DFT results

| formula | space group | system | method | remark | calculated minimum direct energy gap [eV] | measured |
|---|---|---|---|---|---|---|
| double perovskite Ba2CdWO6 | Fm-3m, no. 225 | - | WC | - | 3.298 | - |
| calcium hafnium zirconium oxide (Ca3HfZr2O9) | Cmmm, no. 65 | - | LDA | - | 3.637 | - |
| ordered Si0.5Ge0.5 | P3m1, no. 156 | pressurized to 4 GPa | PBEsol | - | 0.499 | - |
| Ge3Hf3N8 | P-6 | - | PBE | - | 1.426 | - |
| ordered Ge1.5Si1.5N4 | C2, no. 5 | - | GLLB-SC | - | 4.505 | - |
| A-type lutetium oxide | P-3m1, no. 164 | - | PBE | - | 3.968 | Lu2O3 (Ia-3): band gap = 5.79 eV (optical spectra) |
| 2H-gallium antimonide | - | - | PBE+D3(BJ) | doubtful: the gap is so narrow that the bands may be crossed or inverted | 0.081 | GaSb (P63mc): band gap = 0.84 eV (nanostructure, monochromated valence EELS onset) |
| ordered W0.75Mo0.25O3 | P4mm, no. 99 | - | LDA | doubtful: the gap is so narrow that the bands may be crossed or inverted | 0.022 | - |